Calculated properties

We ran DFT-HSE06 on Cu₂HgSiSe₄ in I-42m (-1.5% biaxial strain parallel to (001)) (remark: without LO-TO splitting) and found that its top optical phonon is 431 cm-1.

When 3R-molybdenum diselenide ([11-20] axis strained uniaxially by -3%) is calculated with GFN1-xTB (tight binding) (remark: doubtful: it relaxed to a cell whose proportions differ from the given one's by over 8%; without LO-TO splitting), the top optical phonon is 294 cm-1. In the lab, MoSe2 (monolayer, P63/mmc) shows a highest zone-centre phonon of 355.1 cm⁻¹ (monolayer, 4 K, near-resonant Raman).

When SiGe₃O₈ in P-4 (+1.2% biaxial strain parallel to (001)) is calculated with DFT-PBEsol (remark: without LO-TO splitting), the top optical phonon is 1006 cm-1.

We ran DFT-PBEsol on SrCaPt₂Cd in Imm2 (remark: without LO-TO splitting) and found that its top optical phonon is 181 cm-1.

When Sb₂Al₃P₅ in I-4m2 (external pressure of 3 GPa) is calculated with DFT-r2SCAN (remark: without LO-TO splitting), the top optical phonon is 477 cm-1.

When ZrNi₂Si₂ in I4/mmm (+2.4% biaxial strain parallel to (001)) is calculated with SevenNet-l3i5 (machine-learned potential) (remark: without LO-TO splitting), the top optical phonon is 477 cm-1.

When palladium dioxide (PdO₂) in R-3m is calculated with rVV10 (remark: without LO-TO splitting), the top optical phonon is 548 cm-1.

When bismuthinite (Bi2S3) in Pnma is calculated with rVV10 (remark: without LO-TO splitting), the top optical phonon is 279 cm-1.